Computed values

Formula  Space group  Case  experimental value  Theory  Result
Li2Ga2O7B2  C2  -  -  hybrid DFT (HSE06)  computed smallest direct band-gap energy Eg,dir 5.86 eV; ρ_calc 3.02 g/cm3; decomposition energy (negative if stable) 21 meV/atom
Ce2Pt2In intermetallic  P4/mbm  -  -  DFT (r2SCAN)  total magnetic moment per atom 0.3 μB per atom
KNaO  P-1  -  -  a learned potential, which relaxed it where DFT didn't  volume V from ML-potential-only geometry optimization 18.28 A^3/atom; ΔEf (MLIP-only relaxation) -1.269 eV atom⁻¹; energy above hull after MLIP-only relaxation 42 meV/atom
KAuCl3  I4/mmm  -  -  hybrid DFT (HSE06)  computed smallest direct band-gap energy Eg,dir 0.66 eV
LiCs2AsO4  Cmc2_1  -  -  DFT (r2SCAN)  ρ_calc 4.55 g/cm3; decomposition energy (negative if stable) -10 meV/atom; cohesive energy 4.09 eV atom⁻¹
Li2NaB2O4F  Amm2  -  -  DFT (r2SCAN)  average volume per atom 10 A^3/atom
gallium niobium oxide Ga4NbO8  C2/m  -  -  DFT (r2SCAN)  total magnetic moment per atom 0.0 μB per atom
potassium osmium oxide KOsO3  Pm-3m  -  -  r2SCAN+rVV10  computed smallest direct band-gap energy Eg,dir 0.96 eV
zirconium titanium antimonide ZrTi5Sb2  P-4m2  -  -  DFT (PBE)  formation energy per atom -0.4 eV atom⁻¹
V2RbSe2F  P4/mmm  -  -  DFT (r2SCAN)  total magnetic moment per atom 0.0 μB per atom
cesium silver bromide CsAgBr2  P3_221  -  -  r2SCAN+rVV10  shear modulus 2.7 GPa; Young's modulus E 7.6 GPa
IrSBr5  C2  -  -  r2SCAN+rVV10  total magnetic moment per atom 0.0 μB per atom
KSrCl3  R-3  -  -  r2SCAN+rVV10  formation energy per atom -2.6 eV atom⁻¹
Eu-123 (Cu3EuBa2O6)  -  -  -  DFT (r2SCAN)  maximum local magnetic moment 6.07 Bohr magnetons; saturation magnetic polarisation Js 0.00 T; absolute DOS spin polarization at EF 0.0 %; energy gain of the FM state over the most stable alternative spin configuration -116 meV per magnetic atom
AlLaSiTe  P-3m1  -  -  r2SCAN+rVV10  formation energy per atom -0.8 eV atom⁻¹
thorium manganese iron silicide ThMn2Fe2Si4  P4mm  -  -  DFT (r2SCAN)  total magnetic moment per atom 0.0 μB per atom
strontium nickel oxide SrNiO2  Cmcm  -  -  DFT (PBE)  ρ_calc 5.19 g/cm3; decomposition energy (negative if stable) 19 meV/atom; cohesive energy 4.94 eV atom⁻¹; DOS(EF) 0.36 per eV per atom
CsSH  Pmc2_1  -  CsSH (Pm-3m): formation enthalpy = -263 kJ/mol (298 K)  the RPA on formation and cohesion (on PBEsol's orbitals)  RPA formation energy -0.95 eV atom⁻¹; cohesive energy E_coh from ACFDT-RPA 2.84 eV atom⁻¹
LiB6C  C2/m  -  -  DFT (r2SCAN)  average volume per atom 7 A^3/atom
CaMn2Cl6  C2/m  -  -  r2SCAN+rVV10  average volume per atom 24 A^3/atom
NiAs-type MnSe  P6_3/mmc  -  MnSe (P63mc): volume = 24.70 Å³/atom (diffraction)  DFT (PBE)  average volume per atom 20 A^3/atom
Bi2GeTeO8  P-1  gap: HSE06, wavelength: 589, thickness: 500  -  r2SCAN with independent particles and HSE06's gap, at long wavelengths  n(0) (IPA) 2.19; zero-frequency birefringence at the independent-particle level 0.077
cerium iron boride CeFeB4  Cmmm  -  -  DFT (r2SCAN)  total magnetic moment per atom 0.0 μB per atom
barium bismuth osmium oxide Ba2BiOsO6  R-3  -  -  DFT (r2SCAN)  formation energy per atom -2.1 eV atom⁻¹